{"compound": "C6H8FNSe2", "space_group": "P41", "method": "HSE06+D3", "density [g/cm^3]": 2.318, "average nearest-neighbor distance [Å]": 1.195, "unit cell dimension a [Å]": 6.983, "unit-cell parameter c [Å]": 15.93, "average distance from the Se site to its 2 nearest neighbors [Å]": 1.952}
{"compound": "trigonal Ag1 Te4 W2", "space_group": "P3m1", "method": "HSE06", "calculated energy band gap [eV]": 0.00}
{"compound": "triclinic C10H10Br2N2", "space_group": "P-1", "method": "r2SCAN+D3(BJ)", "mean atomic volume [Å³/atom]": 11.6}
{"compound": "tetragonal Al1 Ga3 In4 P8", "space_group": "P-4m2", "method": "r²SCAN", "mean atomic volume [Å³/atom]": 22.9}
{"compound": "triclinic F1 In1 O3 Se1", "space_group": "P-1", "system": "on the lattice of ScSeO3F", "method": "HSE06", "calculated direct band gap [eV]": 4.930, "median of the energy distribution of optical transitions [eV]": 10.14}
{"compound": "Ca3SnF2", "space_group": "Cmcm", "system": "at 1.5 GPa", "method": "AM05", "calculated energy band gap [eV]": 0.99}
{"compound": "monoclinic Co2 Ti5", "space_group": "C2/c", "system": "+2% uniaxial strain along [010]", "method": "r2SCAN+rVV10", "mean atomic volume [Å³/atom]": 15.1}
{"compound": "Sc8Pt4Cu2ZnCd", "space_group": "P2/m", "system": "-1.6% biaxial strain in the (001) plane", "method": "optPBE-vdW", "near-Fermi-level density of states (DOS, window half-width ≈ 0.4 eV) [states/eV per atom]": 0.678}
{"compound": "monoclinic ordered RuGe0.5Si0.5", "space_group": "P2_1", "system": "-1.2% biaxial strain in the (010) plane", "method": "r²SCAN", "mean atomic volume [Å³/atom]": 13.6}
{"compound": "orthorhombic Ti7 W5", "space_group": "Cmmm", "system": "+1.5% biaxial strain in the (001) plane", "method": "EAM (force field)", "energy difference ΔE with respect to the unstrained lattice [meV per atom]": 5.468, "mean biaxial stress (tension positive) [GPa]": 3.425}
{"compound": "cubic Mg7 Pd3", "space_group": "Im-3m", "method": "MS2", "remark": "doubtful", "near-Fermi-level density of states (DOS, window half-width ≈ 0.4 eV) [states/eV per atom]": 0.371}
{"compound": "trigonal Ge1 Hf4 S7 Se3", "space_group": "P3m1", "method": "r²SCAN", "calculated energy band gap [eV]": 0.17}
{"compound": "cubic Co1 Ni5 O8", "space_group": "F-43m", "system": "+1% biaxial strain in the (111) plane", "method": "PBEsol", "remark": "doubtful", "calculated energy band gap [eV]": 0.00}
{"compound": "rhombohedral Hg1 Mg1 Mn2 Te4", "space_group": "R3m", "method": "r²SCAN", "remark": "not the ground state", "c44 [GPa]": 11.44, "maximum atom-resolved spin moment [μB]": 4.617, "Hill-averaged Poisson ratio": 0.354, "polycrystalline longitudinal sound velocity [km/s]": 3.322, "polycrystalline shear wave velocity [km/s]": 1.581, "Θ_D (elastic) [K]": 164.3}
{"compound": "orthorhombic Mg1 Na4 Se8 Si2 Zn1", "space_group": "Amm2", "system": "at 2 GPa", "method": "LDA+U", "calculated energy band gap [eV]": 1.10}
{"compound": "hexagonal Te1 Zn1", "space_group": "P6_422", "observed": "Te1 Zn1 (F-43m): volume 28.08 Å³/atom (diffraction)", "method": "PBEsol", "mean atomic volume [Å³/atom]": 25.1}
{"compound": "TaPdTe4", "space_group": "Cm", "method": "r2SCAN+rVV10", "distance from palladium to the closest atom in its first coordination shell [Å]": 2.713, "distance from palladium to the furthest atom in its first coordination sphere [Å]": 3.192}
{"compound": "orthorhombic C1 Se1", "space_group": "Pnma", "method": "HSE06+D3", "remark": "doubtful", "directionally averaged hole effective mass (harmonic mean) [m_e]": 5.598}
{"compound": "tetragonal Hf1 Zn1 Zr4", "space_group": "P4/mmm", "method": "HSE06", "calculated energy band gap [eV]": 0.00}
{"compound": "Sr3MoO6", "space_group": "P21/c", "system": "+2% biaxial strain in the (100) plane", "method": "BEEF-vdW", "calculated direct band gap [eV]": 2.505}
{"compound": "monoclinic Ge2 La1 Mo2 O16 Y3", "space_group": "C2", "system": "+3% biaxial strain in the (010) plane, other dimensions held", "method": "r²SCAN", "calculated direct band gap [eV]": 2.569}
{"compound": "rhombohedral Al5 As1 N3 P1", "space_group": "R3m", "method": "HSE06", "calculated energy band gap [eV]": 0.00}
{"compound": "monoclinic C4H9NO4Se", "space_group": "Pc", "system": "at 4.5 GPa", "method": "r2SCAN+D3(BJ)", "mean atomic volume [Å³/atom]": 8.2}
{"compound": "orthorhombic Fe1 Hf2 Ir3", "space_group": "Cmmm", "method": "TM", "net spin moment [Bohr magnetons per atom]": 0.46}
{"compound": "tetragonal ordered V3Al0.5Ga0.5", "space_group": "P-4m2", "system": "-1.5% biaxial strain in the (001) plane, other dimensions held", "method": "PBEsol", "near-Fermi-level density of states (DOS, window half-width ≈ 0.4 eV) [states/eV per atom]": 1.418, "spin polarisation near the Fermi level [%]": -2.15, "maximum atom-resolved spin moment [μB]": 0.107, "mean biaxial stress (tension positive) [GPa]": -5.909}
{"compound": "monoclinic In5 Pt2 Ti4", "space_group": "P2/m", "system": "on the lattice of Hf4Pt2In5", "method": "PBEsol", "near-Fermi-level density of states (DOS, window half-width ≈ 0.4 eV) [states/eV per atom]": 0.828}
{"compound": "tetragonal Ag1 B1 Cd1 Hg1 Se4", "space_group": "I-4", "system": "+3% uniaxial strain along [100], other dimensions held", "method": "PBEsol", "calculated energy band gap [eV]": 0.00}
{"compound": "monoclinic Au1 Ba4 Co1", "space_group": "C2/m", "method": "HSE06", "near-Fermi-level density of states (DOS, window half-width ≈ 0.2 eV) [states/eV per atom]": 0.500}
{"compound": "rhombohedral Ca1 Se1 Te1 Zn1", "space_group": "R3m", "method": "PET-MAD-S 1.6 (machine-learned potential)", "formation enthalpy [eV per atom]": -1.07}
{"compound": "monoclinic Li1 S2 V1", "space_group": "C2/m", "method": "HSE06", "net spin moment [Bohr magnetons per atom]": 0.00}
{"compound": "trigonal Ba1 O6 Sb1 V1", "space_group": "P312", "system": "on the lattice of BaTaSbO6", "method": "HSE06", "calculated direct band gap [eV]": 2.826, "median of the energy distribution of optical transitions [eV]": 7.306}
{"compound": "AuPd2CuSn2", "space_group": "P3m1", "system": "+0.5% uniaxial strain along [1-100]", "method": "HSE12", "near-Fermi-level density of states (DOS, window half-width ≈ 0.2 eV) [states/eV per atom]": 0.229, "energy difference ΔE with respect to the unstrained lattice [meV per atom]": 0.064, "applied uniaxial stress (σ > 0 for tension) [GPa]": -0.040}